Simulation summary

AcCuTeO₆ [P312, #149], under +2.4% shear between [11-20] and [0001] by HSE (remark: without LO-TO splitting) → highest Γ-point phonon frequency 733 1/cm
AlB2-type ScZn₂, biaxially strained by -1% in the (0001) plane by GGA-PBEsol (remark: without LO-TO splitting) → highest Γ-point phonon frequency 239 1/cm
SrPbSe2 [P4/mmm] by rSCAN → computed direct band gap 1.162 eV
BaSrGe [F-43m, #216] by HSE12 → computed direct band gap 0.727 eV, hole effective mass (harmonic mean over directions) 0.594 m_e
TiPtAl [P6₃/mmc, #194] by HSE (remark: without LO-TO splitting) → highest Γ-point phonon frequency 344 1/cm
NiAuSn [I4/mmm] by HSE (remark: without LO-TO splitting) → highest Γ-point phonon frequency 198 1/cm
Sc₄HfTiIr₆ [C2/m, #12] by LDA → density of electronic states g(E) within roughly 0.4 eV on either side of the Fermi level 0.521 states/eV per atom
RaGaO₆I [P312, #149] by GGA-PBEsol → bulk modulus B 92 GPa
ReSeTe [P3m1, #156], in the CrSeTe lattice by HSE03 → computed bandgap 0.00 eV
Ag₂CdVTe₄ [I-42m, #121] by LDA → density of electronic states g(E) within roughly 0.2 eV on either side of the Fermi level 0.423 states/eV per atom, spin polarization near the Fermi level 96.49 %, maximum site-projected spin moment 1.154 μ_B
NaKSeO4 [I-4] by HSE → volumetric mass density 2.341 g/cm^3, mean nearest-neighbour distance 1.890 angstrom, cell parameter a 5.918 angstrom, unit cell dimension c 8.308 angstrom, mean distance d_avg of the 4 nearest atoms from the K site 2.719 angstrom
A15 V₃Ir [Pm-3n, #223], biaxially strained by +1.2% in the (111) plane by r²SCAN → V/N 13.6 Å^3/atom; vs lab value: unstrained V3Ir (Pm-3n): volume = 13.70 Å³/atom (diffraction)
NaTlFe2Se4 [C2], on the lattice of NaTlFe2S4 by GGA-PBEsol (remark: doubtful: the gap is so narrow that the bands may be crossed or inverted) → computed direct band gap 0.214 eV
1T-platinum ditelluride by r²SCAN+D3(BJ) → cell parameter a 4.038 angstrom, unit cell dimension c 5.285 angstrom, volumetric mass density 10.02 g/cm^3, mean nearest-neighbour distance 2.700 angstrom, average distance from Te to its 3 nearest neighbors 2.700 angstrom; vs lab value: a = 4.01, c = 5.2 Å (CdI2 type (C6)), density = 9.8 g/cm³ (CdI2 type, single crystal, slightly Pt-deficient, trace S, hydrostatic weighing)
diyttrium trisulfide [P-3m1, #164] by rVV10 → computed bandgap 1.91 eV; vs lab value: Y2S3 (monoclinic, P21/m): band gap = 2.58 eV
PtNi₃ [R-3m, #166], under +4.5% shear between [1-100] and [0001] by PBEsol+SOC → total magnetic moment per atom 0.56 μ_B/atom; vs lab value: unstrained Ni0.75Pt0.25 (alloy): saturation moment per atom = 0.44 μB
YMn₂Ga₂C [P4/mmm, #123] by r²SCAN → total magnetic moment per atom 0.89 μ_B/atom
Pb₄SSe₂Te [R3m, #160], biaxially strained by +1.5% in the (11-20) plane by GFN1-xTB (tight binding) → V/N 26.7 Å^3/atom
W7Ir [C2/m] by r²SCAN+SOC → computed bandgap 0.00 eV
CdCoOS [P4/nmm, #129] by GGA-PBEsol → formation energy per atom -0.51 eV/atom
MoSi2-type Ti2Pd [I4/mmm], -1.5% biaxial strain in the (110) plane by WC → density of electronic states g(E) within roughly 0.2 eV on either side of the Fermi level 0.619 states/eV per atom, Fermi-surface average of v_F 4.184 10⁵ m/s
BaAg₂SiSe₄ [I-42m, #121] by MS1 → computed bandgap 0.63 eV; vs lab value: band gap = 1.83 eV (tetragonal)
HfSi3C4 [P-4m2] by GFN1-xTB (tight binding) → V/N 12.5 Å^3/atom
HfTi₂S₆ [P-31m, #162], (0001)-plane biaxial strain: -1.5%, cell clamped out of plane by HLE16 → computed direct band gap 0.738 eV